Computed values

hcp Cd (at a pressure of 1.5 GPa) was studied in HSE06 hybrid DFT, where its lowest optical-branch frequency at the BZ center (negative for an imaginary mode) equals 40.52 cm-1.
Within PET-MAD-S 1.6 (machine-learned potential), Sc2Te in P6_3/mmc, no. 194 is found to have a lowest optical-branch frequency at the BZ center (negative for an imaginary mode) of 55.47 cm-1.
Within MACE-MPA-0 (machine-learned potential), TaNb2N3 in P4/mmm is found to have a lowest optical-branch frequency at the BZ center (negative for an imaginary mode) of 45.41 cm-1.
MgZn4Se3Te2 in Cm (+2% biaxial strain in the (001) plane, other dimensions held) was studied in DFT (PBEsol), where its lowest optical-branch frequency at the BZ center (negative for an imaginary mode) equals 49.08 cm-1.
Within HSE06 hybrid DFT, CsRbSn2O3 in R-3m, no. 166 ((10-10) biaxial strain, ε = -1.6%) is found to have a lowest optical-branch frequency at the BZ center (negative for an imaginary mode) of 47.62 cm-1.
2H-InAs (under uniaxial strain of -1.6% in the [0001] direction) was studied in vdW-DF2, where its lowest optical-branch frequency at the BZ center (negative for an imaginary mode) equals 36.28 cm-1.
CdCo2P2 in I4/mmm, no. 139 ((100) biaxial strain, ε = -0.75%) was studied in r2SCAN meta-GGA, where its lowest optical-branch frequency at the BZ center (negative for an imaginary mode) equals 116.8 cm-1.
Within DFT (PBEsol), Zr2RhGe in P2_1/m, no. 11 is found to have a lowest optical-branch frequency at the BZ center (negative for an imaginary mode) of 87.89 cm-1.
Within DFT (PBEsol), Lu2O2Te in P-3m1, no. 164 ((10-10) biaxial strain, ε = -1%) is found to have a lowest optical-branch frequency at the BZ center (negative for an imaginary mode) of 99.68 cm-1.
Within DFT (PBEsol), TaSi in I4_1md, no. 109 is found to have a lowest optical-branch frequency at the BZ center (negative for an imaginary mode) of 104.7 cm-1.
HgSnN2 in I-42d was studied in r2SCAN meta-GGA, where its lowest optical-branch frequency at the BZ center (negative for an imaginary mode) equals 49.79 cm-1.
Within r2SCAN meta-GGA, Pb2MgCrO6 in I4/m, no. 87 is found to have a lowest optical-branch frequency at the BZ center (negative for an imaginary mode) of -75.72 cm-1.
Within rVV10, ZrW2O8 in P-3m1, no. 164 (remark: doubtful: it relaxed to a cell whose proportions differ from the given one's by over 8%) is found to have a lowest optical-branch frequency at the BZ center (negative for an imaginary mode) of 27.61 cm-1.
Within r2SCAN meta-GGA, Ba2NbSnO6 in P4/mmm is found to have a lowest optical-branch frequency at the BZ center (negative for an imaginary mode) of -67.18 cm-1.
Within DFT (PBEsol), GaSb6P2As5 in R3m, no. 160 is found to have a lowest optical-branch frequency at the BZ center (negative for an imaginary mode) of 29.65 cm-1.
PdNi2Ge4 in R-3m, no. 166 ((0001) biaxial strain, ε = +1.5%) was studied in PET-OMat-S (machine-learned potential), where its lowest optical-branch frequency at the BZ center (negative for an imaginary mode) equals 73.13 cm-1.
Within r2SCAN meta-GGA, CuGaSiSe4 in I-4 is found to have a lowest optical-branch frequency at the BZ center (negative for an imaginary mode) of 73.88 cm-1, a mean phonon thermal conductivity κ_ph at a temperature of 300 K of 7.066 W/m-K, a κ_lat ⊥ c at 300 K of 6.189 W/m-K, a lattice contribution to the c-axis thermal conductivity at 300 K of 8.820 W/m-K and a Tr(κ_L)/3 at 300 K with zero isotopic mass variance of 7.196 W/m-K.
K2AgPO4 in I-42m, no. 121 was studied in PET-MAD-S 1.6 (machine-learned potential), where its lowest optical-branch frequency at the BZ center (negative for an imaginary mode) equals 49.75 cm-1.
Within DFT (PBEsol), ZnS in P6_3mc, no. 186 ((0001)-plane biaxial strain: +3%, cell clamped out of plane) is found to have a lowest optical-branch frequency at the BZ center (negative for an imaginary mode) of 17.93 cm-1, an orientationally averaged electronic relative permittivity ε_r,∞ of 6.138, a directionally averaged long-wavelength refractive index of 2.478 and a linear birefringence (e-ray index minus o-ray index) of -0.029. In experiments on unstrained ZnS (F-43m), the refractive index is 2.37 (at 589 nm). In experiments on unstrained ZnS (phase not stated), the electronic permittivity is 5.1. In experiments on unstrained ZnS (wurtzite, P63mc), the size of the birefringence is 0.02.
Within r2SCAN meta-GGA, Sc2GaAl3 in R-3m, no. 166 is found to have a lowest optical-branch frequency at the BZ center (negative for an imaginary mode) of 121.2 cm-1.
Within PET-MAD-S 1.6 (machine-learned potential), Zr3NbCN3 in Amm2 is found to have a lowest optical-branch frequency at the BZ center (negative for an imaginary mode) of 122.7 cm-1.
Within r2SCAN meta-GGA, Cs4Cu4Te3Se in Cm, no. 8 (under uniaxial strain of -3% in the [100] direction) is found to have a lowest optical-branch frequency at the BZ center (negative for an imaginary mode) of 15.35 cm-1, an orientationally averaged electronic relative permittivity ε_r,∞ of 4.234 and a directionally averaged long-wavelength refractive index of 2.058.
CdYZn4 in P6/mmm was studied in HSE06 hybrid DFT, where its lowest optical-branch frequency at the BZ center (negative for an imaginary mode) equals 79.98 cm-1.
InGaAl4P6 in P3m1, no. 156 ((0001)-plane biaxial strain: -3%, cell clamped out of plane) was studied in r2SCAN meta-GGA, where its lowest optical-branch frequency at the BZ center (negative for an imaginary mode) equals 45.49 cm-1, its orientationally averaged electronic relative permittivity ε_r,∞ equals 7.898, its directionally averaged long-wavelength refractive index equals 2.810 and its linear birefringence (e-ray index minus o-ray index) equals 0.052.
Within DFT (PBEsol), BaCdPt2O6 in Amm2 is found to have a lowest optical-branch frequency at the BZ center (negative for an imaginary mode) of 57.63 cm-1.
Within SevenNet-0 (machine-learned potential), MgHg5SSe5 in Cm is found to have a lowest optical-branch frequency at the BZ center (negative for an imaginary mode) of 14.28 cm-1.
Within DFT (PBEsol), Rb2Li2CaZnSe4 in C222, no. 21 is found to have a lowest optical-branch frequency at the BZ center (negative for an imaginary mode) of 44.74 cm-1, an orientationally averaged electronic relative permittivity ε_r,∞ of 4.536 and a directionally averaged long-wavelength refractive index of 2.130.
Within PET-OMat-S (machine-learned potential), InAlB2P4 in Pmm2, no. 25 (at a pressure of 10 GPa) is found to have a lowest optical-branch frequency at the BZ center (negative for an imaginary mode) of 68.72 cm-1.
antiperovskite Ca3SnO in Pm-3m (+1.5% biaxial strain in the (111) plane, other dimensions held) was studied in rev-vdW-DF2, where its lowest optical-branch frequency at the BZ center (negative for an imaginary mode) equals 103.7 cm-1.
YRhPtAu in Pmmm was studied in r2SCAN meta-GGA, where its lowest optical-branch frequency at the BZ center (negative for an imaginary mode) equals 94.10 cm-1.
Within rVV10, SnZr3STe7 in P3m1 (-3.6% biaxial strain in the (0001) plane, other dimensions held) is found to have a lowest optical-branch frequency at the BZ center (negative for an imaginary mode) of 15.65 cm-1.
Within PET-OMAD-S (machine-learned potential), MgCu2Sn in Fm-3m, no. 225 is found to have a lowest optical-branch frequency at the BZ center (negative for an imaginary mode) of 85.33 cm-1.